DFT results

tetragonal Al2PAs (P-4m2, tetragonal); PBEsol (remark: without LO-TO splitting); highest zone-center phonon frequency 420 cm⁻¹
wurtzite ZnS (P63mc); PBEsol (remark: without LO-TO splitting); highest zone-center phonon frequency 336 cm⁻¹ [experiment: ZnS (F-43m): highest zone-centre phonon 277.5 cm⁻¹ (16 K, Raman scattering)]